TmPd2Si2 (I4/mmm): theory against experiment

Lattice constant a. Calculations give 4.095 Å with PBEsol. Experiment gives 4.098 Å.

Lattice constant c. Calculations give 9.912 Å with PBEsol. Measurements give 9.882 Å.